DFT results

compound & space group & method & calculated E$_{g}$ [eV] & lab value \\
\hline
Al4 C3 & P$\bar{3}$m1 & GW (G0W0@r2SCAN) & 1.53 & Al4 C3 (R-3m): band gap 2.3 eV (single crystal, optical absorption) \\
AgIn5S8 & F-43m & HSE06 & 0.95 & AgIn5S8 (Fd-3m): band gap 1.8 eV (300 K) \\
C2 N1 O1 Ti4 & R$\bar{3}$m & r²SCAN & 0.00 & - \\
cubic spinel ZnAl$_{2}$S$_{4}$ & - & HSE06 & 3.44 & band gap 3.42 eV (spinel) \\